DFT results

Sn2S3Se in Pmc21 / SevenNet-l3i5+D3(BJ) (machine-learned potential) / atomic volume: 23.9 A^3/atom
Ba3SnTi2O9 in #123 / rigid-ion Morse (force field) / atomic volume: 13.2 A^3/atom
LuGa2AlO6 in #146 / MACE-MPA-0 (machine-learned potential) / atomic volume: 10.5 A^3/atom
CoCu in #156, biaxial ε_∥ = +0.75%, (0001) plane / MACE-MPA-0 (machine-learned potential) / atomic volume: 11.5 A^3/atom
Ag2BeSiO4 in Pc / DFT-PBEsol / atomic volume: 11.1 A^3/atom
TiMoN2 in #156, biaxial ε_∥ = -2%, (0001) plane / DFT-PBE / atomic volume: 9.7 A^3/atom
HfZr3Ru2N6 in #164 / DFT-PBE / atomic volume: 12.0 A^3/atom
Mo3TlN in #221 / DFT-PBE / atomic volume: 14.8 A^3/atom
SrC2-II, -1% axial strain in the [001] direction / DFT-PBE / atomic volume: 19.6 A^3/atom [observed: unstrained SrC2 (C2/c): volume 19.25 Å³/atom (diffraction)]
Mg2CdAsP in #25, -1.2% axial strain in the [010] direction / PET-OMAD-S (machine-learned potential) / atomic volume: 20.2 A^3/atom
In3GaS4 in #97 / DFT-PBEsol / atomic volume: 23.0 A^3/atom
cubic SrVO3 / DFT-PBEsol / atomic volume: 11.1 A^3/atom [observed: volume 11.33 Å³/atom (diffraction)]
AlNbO4 in #44, biaxial ε_∥ = +3%, (001) plane / PET-MAD-S 1.6 (machine-learned potential) / atomic volume: 16.8 A^3/atom
AlAs, biaxial ε_∥ = +0.75%, (001) plane / DFT-PBEsol / atomic volume: 23.1 A^3/atom [observed: unstrained AlAs (F-43m): volume 22.67 Å³/atom (diffraction)]
TiSi in Cmmm, +4.5% biaxial strain in the (001) plane / PET-OMat-S (machine-learned potential) / atomic volume: 15.3 A^3/atom
39R-SiC in #160, +0.75% axial strain in the [0001] direction / CHGNet 0.3.0 (machine-learned potential) / atomic volume: 10.5 A^3/atom [observed: unstrained SiC (P3m1): volume 10.34 Å³/atom (diffraction)]